Simulation summary

formula  space group  case  experiment  functional  remark  result
Mn5Si3  P63/mcm  +1.5% biaxial strain in the (0001) plane  unstrained Mn5Si3 (P63/mcm): volume = 12.44 Å³/atom (diffraction)  PET-OMat-S (machine-learned potential)  -  atomic volume 12.0 Å³/atom
BaMgSn2O6  P4/mmm  -  -  DFT-PBEsol  -  calculated E_g (direct) 1.318 eV
Sn2GeSi  Pmm2, no. 25  (001) in-plane biaxial strain of -2%  -  DFT (LDA)  -  maximum distance from Si to its first-shell neighbors 2.560 Å; perpendicular strain ε_⊥ along the (001) normal 1.815 %
Sr4As2O  I4/mmm, no. 139  -  -  GLLB-SC  -  calculated E_g (direct) 2.837 eV
Pt3TeO6  R3  -  -  PET-OMat-S (machine-learned potential)  without LO-TO splitting  maximum zone-center phonon frequency (no LO-TO splitting) 542 1/cm
Mn2OS  P2_1/m, no. 11  -  -  DFT-PBEsol  -  cell length a 5.680 Å; b-axis lattice constant 3.258 Å; unit-cell parameter c 6.298 Å; theoretical density 4.978 g/cc; average nearest-neighbor distance ⟨d_NN⟩ 2.159 Å; interaxial angle β in the conventional cell 115.3 deg
Ta3Nb2C5  C2/m  -2.4% biaxial strain in the (001) plane  -  DFT-PBE  -  maximum distance from C to its first-shell neighbors 2.265 Å; perpendicular strain ε_⊥ along the (001) normal 1.391 %
Ag2Ni3Sn2  C2/m, no. 12  -  -  DFT-PBEsol  -  density of states within about 0.2 eV of the Fermi energy 0.609 states/eV per atom
Pb3ZrTi2O9  P4mm, no. 99  -1% [001] uniaxial strain  -  PW91  -  m_h* (harmonic average over directions) 0.495 m_0
HfTa2MoC4  R3m, no. 160  +1.5% [1-100] uniaxial strain  -  DFT (r2SCAN)  -  density of states within about 0.2 eV of the Fermi energy 0.318 states/eV per atom; strain energy 3.777 meV/atom; uniaxial stress (+ tensile, − compressive) 7.228 GPa
Sr2ZrHfO6  P4/mmm  at 8 GPa  -  DFT (r2SCAN)  -  cell length a 4.070 Å; unit-cell parameter c 8.142 Å; theoretical density 6.660 g/cc; average nearest-neighbor distance ⟨d_NN⟩ 2.198 Å
InGa2AlO6  R3  -  -  DFT-PBEsol  -  m_h* (harmonic average over directions) 1.692 m_0